DFT results

Formula & Symmetry & Case & measured & Method & Remark & Result \\
\hline
LiLuPdSn & F-43m & - & - & PBEsol & - & elastic constant C44 77.72 GPa; Poisson's ratio (Hill average) 0.264; longitudinal speed of sound in a polycrystal 4.224 km/s; transverse speed of sound in a polycrystal 2.391 km/s; elastic Debye temperature 303.3 K \\
Au1 In3 P2 Te2 & P-4m2, No. 115 & - & - & LDA & - & energy of formation -0.16 eV/atom \\
Br1 Ga1 I2 & C2/m, No. 12 & under an applied pressure of 3 GPa & - & LDA & without LO-TO splitting & top optical phonon 291 cm-1 \\
Ir5 Ni1 & P4/mmm, No. 123 & - & - & PBEsol & - & density of states within about 0.4 eV of the Fermi level 1.097 states/eV per atom \\
Ba3 O9 Sr1 Ta2 & P-3m1, No. 164 & +2.4% (10-10) biaxial strain & unstrained Ba3 O9 Sr1 Ta2 (P63/mmc): volume = 16.34 Å³/atom (diffraction) & PBEsol & - & volume 15.9 Å³/atom \\
Ca3 F2 Sn1 & Cmcm, No. 63 & - & - & r2SCAN & - & lattice constant a 8.975 Å; lattice constant b 11.61 Å; lattice constant c 5.263 Å; density 3.353 g/cm³; mean distance to the nearest neighbour 2.456 Å; shortest distance from F to its first shell of neighbours 2.276 Å \\
vanadium(III) oxychloride & Pmmn, No. 59 & - & ordered moment = 1.48 μB (orthorhombic, for V, 4 K) & rev-vdW-DF2 & - & density of states within about 0.4 eV of the Fermi level 0.772 states/eV per atom; spin polarisation near the Fermi level 99.95 %; largest spin moment on one atom 1.874 μB \\
Cd5 Pb1 Se6 & C2/m, No. 12 & - & - & HSE03 & - & calculated smallest direct gap 1.284 eV \\